At the DFT-PBEsol level, NiAs-type MoN in P63/mmc shows a lattice constant a of 2.897 Å, a lattice parameter c of 5.435 Å, a calculated density of 9.244 g cm⁻³, an average nearest-neighbor distance of 2.155 Å, a shortest center-to-vertex distance in the N coordination polyhedron of 2.155 Å and a longest N bond length in the first coordination shell of 2.155 Å. Measurements on MoN (hexagonal) find a density of 9.2 g/cm³ (298 K). According to SevenNet-0 (machine-learned potential), PbCaSn2O6 in P4/mmm (at 8 GPa) has an average volume per atom of 13.1 Å^3/atom. According to PBE+D3(BJ), InGa3Te2Se2 in P3m1, #156 has an average volume per atom of 28.3 Å^3/atom. According to MACE-MPA-0 (machine-learned potential), Li4WO4 in I4/m, #87 (remark: doubtful: it relaxed to a cell whose proportions differ from the given one's by over 8%) has an average volume per atom of 11.5 Å^3/atom. According to AM05, VAlO3 in R32, #155 (+0.5% biaxial strain in the (0001) plane) has a net magnetic moment μ of 0.40 μB/atom. According to DFT (LDA), Cu in Fm-3m has an average volume per atom of 10.9 Å^3/atom. In the lab, it shows a volume of 11.58 Å³/atom (diffraction). At the optB88-vdW level, SrSc2HfO6 in Imm2 shows a m_e* of 1.41 m_e. According to DFT (r2SCAN), IrPtNi2Si4 in Pm, #6 (+1% uniaxial strain along [001], other dimensions held) has an average nearest-neighbor distance of 2.357 Å, a shortest center-to-vertex distance in the Ir coordination polyhedron of 2.329 Å and a longest Ir bond length in the first coordination shell of 2.868 Å. At the PBE+D3(BJ) level, cubic antiperovskite Ca3PbO shows an average volume per atom of 22.7 Å^3/atom. Experimentally, it has a volume of 22.77 Å³/atom (diffraction). At the DFT-PBE level, KMg2Se2 in I4/mmm, #139 (at 1.5 GPa) shows an average volume per atom of 27.1 Å^3/atom. At the vdW-DF-C09 level, GaBAs2 in R3m, #160 (on the lattice of GaBP2) shows a computed direct band gap of 0.854 eV. At the rev-vdW-DF2 level, Ge4SSe3 in Pm (-2.4% biaxial strain in the (001) plane) shows a longest Ge bond length in the first coordination shell of 2.614 Å and a (001) out-of-plane strain of 0.795 %.